Al2Cu3Hf2Ni (space group P3m1, No. 156) / GGA-PBEsol / near-Fermi-level density of states (DOS, window half-width ≈ 0.4 eV) 0.433 states/eV per atom
FeMnP2Ta8 (space group P422, No. 89), m/n superlattice, m = 1, n = 1 / PBEsol+DMFT / maximum long-time d-shell magnetic moment in the paramagnetic phase 0.573 μ_B / maximum short-time (τ = 0) d-shell moment 2.000 μ_B / m*/m_band 1.194
cubic perovskite lead metastannate (space group Pm-3m, No. 221) / HSE06@PBE / calculated E_gap 3.1 eV [expt.: PbSnO3 (Fd-3m): band gap = 2.8 eV (powder, UV-vis diffuse reflectance)]
Pb3SSeSnTe2 (space group Cm, No. 8), m/n superlattice, m = 1, n = 1 / GGA-PBEsol / strong-absorption onset (α = 10 μm⁻¹) 0.959 eV / reflectance at 589 nm 66.12 % / RI at 589 nm 5.675 / optical extinction coefficient at a wavelength of 589 nm 4.739 / RI at 193 nm 1.203 / optical extinction coefficient at a wavelength of 193 nm 1.678
TaCoMo (space group Imma), 1 + 1 superlattice / LDA / near-Fermi-level density of states (DOS, window half-width ≈ 0.4 eV) 1.177 states/eV per atom
CaZnOS (space group P63mc) / HSE / ΔHf -2.0 eV/atom
SSb3Te (space group P2/c, No. 13), m/n superlattice, m = 2, n = 2 / GGA-PBEsol / near-Fermi-level density of states (DOS, window half-width ≈ 0.4 eV) 0.426 states/eV per atom
LaPPd2Sb (space group P4/nmm, No. 129) / r2SCAN+SOC (remark: doubtful: it includes the strain energy of another functional's geometry) / ΔHf -1.0 eV/atom
AlNbTaW (space group P4mm, No. 99), m/n superlattice, m = 3, n = 3 / PET-MAD-S 1.6 (machine-learned potential) / ΔHf -0.1 eV/atom
Ta4V2FeRu (space group P4/mmm), 1 + 1 superlattice / WC / ΔHf -0.2 eV/atom
Co2FeGe2Mn (space group Pmc21, No. 26), m/n superlattice, m = 1, n = 1 / r²SCAN / near-Fermi-level density of states (DOS, window half-width ≈ 0.4 eV) 0.470 states/eV per atom / spin polarisation in the vicinity of the Fermi level -19.27 % / maximum local spin moment 3.568 μ_B
S2Se2SnZr (space group Cc, No. 9) / rSCAN (remark: doubtful: it includes the strain energy of another functional's geometry) / ΔHf -1.0 eV/atom
Cr2Se2Te2Ti (space group Cm, No. 8), m/n superlattice, m = 1, n = 1 / vdW-DF2 / near-Fermi-level density of states (DOS, window half-width ≈ 0.4 eV) 0.539 states/eV per atom / spin polarisation in the vicinity of the Fermi level 38.94 % / maximum local spin moment 3.273 μ_B
Ge2HfO6Zr (space group Pc, No. 7), m/n superlattice, m = 2, n = 2 / GGA-PBEsol (remark: doubtful) / CBM effective mass 0.71 m_e
Cd2HgMgSe4 (space group I-4, No. 82), m/n superlattice, m = 1, n = 1 / GGA-PBEsol / CBM effective mass 0.06 m_e
AgAlGaS3Br (space group Pm), 2 + 2 superlattice / PET-OMAD-S (machine-learned potential) / incompressibility 34 GPa
SSeSn (space group P3m1, No. 156), m/n superlattice, m = 3, n = 3 / v2-sregTM / calculated E_gap 0.9 eV [expt.: SSeSn (alloy, P-3m1): band gap = 1.59 eV (nanostructure, diffuse reflectance)]
GdLuTi4Ir4 (space group P4/mmm), 1 + 1 superlattice / r²SCAN / ΔHf -0.9 eV/atom
Co6MnPt (space group Pmm2, No. 25) / MACE-MPA-0 (machine-learned potential) / Voigt–Reuss–Hill shear modulus 82.09 GPa / Young's modulus E in the Hill approximation 212.4 GPa / highest phonon frequency at q = 0 for the cell used in the calculation 240.4 cm-1 / Poisson's ratio (Voigt–Reuss–Hill average) 0.294 / longitudinal sound speed in the polycrystalline material 5.164 km s⁻¹ / S-wave velocity of the polycrystalline material 2.790 km s⁻¹
SrNiPdGaSi (space group Pma2), 2 + 2 superlattice / SevenNet-0 (machine-learned potential) / ΔHf -0.7 eV/atom
CoOs3Sc2 (space group R-3m, No. 166) / MACE-MPA-0 (machine-learned potential) / ΔHf -0.4 eV/atom
PbSnTe2 (space group P-3m1, No. 164), m/n superlattice, m = 3, n = 3 / HSE / near-Fermi-level density of states (DOS, window half-width ≈ 0.4 eV) 0.105 states/eV per atom
CrCu2SbTe4 (space group R-3m, No. 166), m/n superlattice, m = 1, n = 1 / GGA-PBEsol / atomic volume 30 Å³ per atom
Rb6TeSe5 (space group P31m) / HSE / strong-absorption onset (α = 10 μm⁻¹) 4.010 eV / reflectance at 589 nm 10.73 % / RI at 589 nm 1.974 / optical extinction coefficient at a wavelength of 589 nm 0.005 / RI at 193 nm 2.347 / optical extinction coefficient at a wavelength of 193 nm 0.961
BaCo2Ga4Mg2Sr (space group P4/mmm, No. 123), m/n superlattice, m = 2, n = 2 / HSE / calculated E_gap 0.0 eV
AuSbSn4 (space group R-3m, No. 166) / r²SCAN / theoretical density 7.817 g cm⁻³ / average nearest-neighbour interatomic distance 2.946 angstrom / length of lattice vector a 4.322 angstrom / unit-cell edge length c 31.27 angstrom / average distance from Sn to its 3 nearest neighbors 2.946 angstrom
NiPdSi (space group P4/nmm, No. 129) / mBEEF / near-Fermi-level density of states (DOS, window half-width ≈ 0.4 eV) 0.172 states/eV per atom
Nb3Ru (space group Cmcm) / r²SCAN / atomic volume 17 Å³ per atom
Co8IrRh (space group P21/m, No. 11), m/n superlattice, m = 2, n = 2 / PET-OMat-S (machine-learned potential) / Voigt–Reuss–Hill shear modulus 92.03 GPa / Young's modulus E in the Hill approximation 232.5 GPa / Poisson's ratio (Voigt–Reuss–Hill average) 0.263 / longitudinal sound speed in the polycrystalline material 5.130 km s⁻¹ / S-wave velocity of the polycrystalline material 2.907 km s⁻¹ / Debye temperature derived from elastic moduli 424.1 K
Al2CoCuPt (space group Pmm2, No. 25), m/n superlattice, m = 1, n = 1 / PET-OMat-S (machine-learned potential) / Voigt–Reuss–Hill shear modulus 62.99 GPa / Young's modulus E in the Hill approximation 165.5 GPa / Poisson's ratio (Voigt–Reuss–Hill average) 0.314 / longitudinal sound speed in the polycrystalline material 5.018 km s⁻¹ / S-wave velocity of the polycrystalline material 2.614 km s⁻¹ / Debye temperature derived from elastic moduli 366.8 K
GaVO4 (space group P2/c) / GGA-PBEsol / atomic volume 10 Å³ per atom
CoRhW2 (space group P4/mmm, No. 123) / r2SCAN+rVV10 / atomic volume 14 Å³ per atom